Computed values

Ni₃FeV₂ (space group P4/mmm, #123) | LDA | mean density of states in a window of roughly ±0.2 eV centred on EF: 0.878 states/eV per atom | spin polarisation near the Fermi level: -0.44 % | maximum spin magnetic moment on a single atom: 2.300 μB
Sn₃Ge₂Si₇ (space group P3m1, #156), -2% (112̄0) biaxial strain | r²SCAN | energy difference ΔE with respect to the unstrained lattice: 10.28 meV atom⁻¹ | half-trace of the in-plane stress tensor (compression negative): -3.497 GPa
Ni₃Pt (space group I4/mmm, #139) | GGA-PBEsol | C13: 196.5 GPa | C33: 335.7 GPa | C44: 139.2 GPa | maximum spin magnetic moment on a single atom: 0.731 μB | Poisson's ratio (Hill): 0.311 | polycrystalline longitudinal sound velocity: 5.353 km s⁻¹
NiCo₃Ca₂Si₄ (space group C222, #21) | GGA-PBEsol (remark: doubtful) | mean density of states in a window of roughly ±0.2 eV centred on EF: 0.548 states/eV per atom
YRh2GaPb (space group P4/nmm) | MACE-MPA-0 (machine-learned potential) | atomic volume: 20 Å3/atom
PtCo3Al (space group Imm2) | EAM (force field) (remark: doubtful: it relaxed to a cell whose proportions differ from the given one's by over 8%) | incompressibility: 164 GPa
Al₂FeLa₃O₉ (space group Cmmm, #65), -0.8% [010] uniaxial strain | GGA-PBEsol | calculated band-gap energy: 0.0 eV
OsNiF6 (space group R-3) | PBEsol+SOC | mean density of states in a window of roughly ±0.2 eV centred on EF: 0.249 states/eV per atom | maximum spin magnetic moment on a single atom: 1.608 μB | largest magnitude of the atomic orbital moment μL: 0.327 μB
BaHgZn2 (space group R3m) | vdW-DF-cx | calculated band-gap energy: 0.0 eV
TlC₄O₂F₂ (space group P1̄, #2), -1.5% [010] uniaxial strain | HSE (remark: doubtful: it relaxed to a cell whose proportions differ from the given one's by over 8%) | atomic volume: 15 Å3/atom [experiment: unstrained TlC4O2F2 (P-1): volume = 13.59 Å³/atom (293 K, diffraction)]
Ga6PAs5 (space group R3) | GGA-PBEsol | electron effective mass m*: 0.05 m0
Cr₂Ca₆O (space group Fm3̄m, #225) | GGA-PBEsol (remark: not the ground state; without LO-TO splitting) | maximum zone-center phonon frequency (no LO-TO splitting): 278 cm-1